Ca2Pb3O8 in C2/m was studied in PBEsol, where its Hill-averaged shear modulus G_H equals 36.12 GPa, its VRH-averaged elastic modulus E equals 96.36 GPa, its ν_H equals 0.334, its v_L (polycrystal) equals 4.555 km s⁻¹ and its isotropic aggregate V_S equals 2.275 km s⁻¹. tetragonal InGa₂AlSb₄ (indium gallium aluminum antimonide) in I4̄2m was studied in PBEsol, where its Hill-averaged shear modulus G_H equals 27.26 GPa, its VRH-averaged elastic modulus E equals 69.15 GPa, its elastic stiffness constant C11 equals 74.79 GPa, its elastic stiffness constant C12 equals 36.85 GPa, its elastic stiffness constant C13 equals 37.05 GPa and its elastic stiffness constant C33 equals 76.15 GPa. cubic intermetallic MgPtCuGa in F4̄3m was studied in PET-OMAD-S (machine-learned potential), where its Hill-averaged shear modulus G_H equals 20.49 GPa, its VRH-averaged elastic modulus E equals 58.31 GPa, its elastic stiffness constant C11 equals 126.9 GPa, its elastic stiffness constant C12 equals 125.5 GPa, its elastic stiffness constant C44 equals 64.95 GPa and its ν_H equals 0.423. Within r2SCAN, NbAsS in Immm (+1.5% uniaxial strain along [001]) is found to have a volume per atom of 18 Å³ per atom. Within r2SCAN, tetragonal Sr₃PtO₄ (strontium platinum oxide) in I4/mmm is found to have a softest optical mode frequency at q = 0 (negative if unstable) of 11.50 cm^-1. Rb2AuH5 in I4mm was studied in HSE06, where its formation energy equals -0.2 eV/atom. monoclinic W₃VN₄ (tungsten vanadium nitride) in Pm was studied in PBEsol, where its formation energy equals -0.5 eV/atom. Sr2TiSnO6 in I4/m was studied in r2SCAN, where its volume per atom equals 13 Å³ per atom. hexagonal Ni₂SnSb (nickel tin antimonide) in P6̄m2 was studied in BLYP, where its mean density of states in a window of roughly ±0.2 eV centred on E_F equals 0.581 states/eV per atom and its average v_F equals 5.746 10⁵ m/s. Within r2SCAN, orthorhombic Ga₃In₂P₄As in Imm2 is found to have an average electron effective mass of 0.09 mₑ. Sb3GaSe4Te2 in Cm was studied in LDA (remark: doubtful: the gap is so narrow that the bands may be inverted), where its average electron effective mass equals 0.30 mₑ. rhombohedral Ga₂In₂N₃Sb in R3m was studied in r2SCAN, where its formation energy equals 0.0 eV/atom. hexagonal MnGaO₃ (manganese gallium oxide) in P6₃/mmc was studied in PBEsol, where its softest optical mode frequency at q = 0 (negative if unstable) equals 87.78 cm^-1. TaNbNi in Fmmm was studied in r2SCAN, where its mean density of states in a window of roughly ±0.2 eV centred on E_F equals 0.982 states/eV per atom, its unscreened plasma energy averaged over polarisation directions equals 3.927 eV and its directionally averaged resistivity–mean free path product equals 10.05 10⁻¹⁶ Ω m². Within r²SCAN50, trigonal Ba₅Ta₄O₁₅ (barium tantalum oxide) in P3̄m1 (+0.8% uniaxial strain parallel to [11̄00]) is found to have a calculated E_g^dir of 7.931 eV, a total energy per atom referenced to zero strain of 0.629 meV per atom and a uniaxial normal stress (compression negative) of 1.784 GPa. Within PBEsol, cubic Cs₂ZnPbCl₆ (cesium zinc lead chloride) in Fm3̄m is found to have a volume per atom of 29 Å³ per atom. Within PBEsol, trigonal LaCuS₂ (lanthanum copper sulfide) in P3m1 is found to have a softest optical mode frequency at q = 0 (negative if unstable) of 73.22 cm^-1, a direction-averaged optical dielectric constant of 8.931, a mean long-wavelength refractive index of 2.989 and a linear birefringence (e-ray index minus o-ray index) of -0.020. trigonal CdBeZn₂S₄ (cadmium beryllium zinc sulfide) in P3m1 ([11̄00], [0001] shear strain component = +4.5%) was studied in PBEsol+D3(BJ), where its calculated band-gap energy equals 1.8 eV. tetragonal TaPbP (tantalum lead phosphide) in P4/nmm was studied in PET-MAD-S 1.6 (machine-learned potential) (remark: without LO-TO splitting), where its highest optical phonon frequency at Γ equals 313 cm^-1. Within rVV10, tetragonal SnTi₂AsTe₂ in P4̄m2 (remark: without LO-TO splitting) is found to have a highest optical phonon frequency at Γ of 237 cm^-1. Within LAK, Li3Nb3Fe2OsSn3 in Imm2 (remark: doubtful) is found to have an average electron effective mass of 0.45 mₑ. Within PBEsol+SOC, Fe3Ge in Fm-3m (+2.4% uniaxial strain along [111]) is found to have a mean density of states in a window of roughly ±0.2 eV centred on E_F of 0.891 states/eV per atom, a max. atomic spin moment m_s of 2.537 μB and a maximum on-site orbital magnetic moment (absolute value) of 0.051 μB. When unstrained Fe3Ge (Pm-3m) is measured, the ordered moment is 2.2 μB (for Fe, by magnetisation measurements). Within PBEsol, trigonal Zr₃C₂ (zirconium carbide) in P3̄m1 is found to have a volume per atom of 15 Å³ per atom. Within vdW-DF3-opt1, cubic AgPF₆ in Fm3̄m is found to have a volume per atom of 17 Å³ per atom.